{"compound": "epsilon-Fe5Al8", "method": "r2SCAN meta-GGA", "atomic volume [Å^3/atom]": 13.2}
{"compound": "CsZr2Au3Ga3", "space_group": "No. 187", "method": "r2SCAN+rVV10", "atomic volume [Å^3/atom]": 22.8}
{"compound": "γ-indium(II) selenide", "method": "r2SCAN+rVV10", "atomic volume [Å^3/atom]": 29.4}
{"compound": "CsSc20S22", "space_group": "Pmm2", "method": "DFT (PBEsol)", "atomic volume [Å^3/atom]": 18.8}
{"compound": "Sr2MgMoO6", "space_group": "I4/m", "method": "r2SCAN meta-GGA", "atomic volume [Å^3/atom]": 12.3, "experiment": "Sr2MgMoO6 (P-1): volume = 12.27 Å³/atom (diffraction)"}
{"compound": "Sn5B2O13", "space_group": "No. 3", "method": "r2SCAN meta-GGA", "atomic volume [Å^3/atom]": 11.6}
{"compound": "CuGeSiP3", "space_group": "No. 9", "method": "r2SCAN meta-GGA", "atomic volume [Å^3/atom]": 18.5}
{"compound": "Pd3Cu21Ag2Au10", "space_group": "No. 47", "method": "r2SCAN meta-GGA", "atomic volume [Å^3/atom]": 13.8}
{"compound": "AgCuZnGeS4", "space_group": "I-4", "method": "HSE06 hybrid DFT", "atomic volume [Å^3/atom]": 20.3}
{"compound": "TiPd3Cu2", "space_group": "No. 164", "method": "r2SCAN meta-GGA", "atomic volume [Å^3/atom]": 13.8}
{"compound": "MnO2 (manganese(IV) oxide)", "space_group": "No. 61", "method": "r2SCANh", "atomic volume [Å^3/atom]": 9.5, "experiment": "MnO2 (P42/mnm): volume = 9.25 Å³/atom (diffraction)"}
{"compound": "Sc16Ge11Te", "space_group": "P-4", "method": "r2SCAN meta-GGA", "atomic volume [Å^3/atom]": 20.4}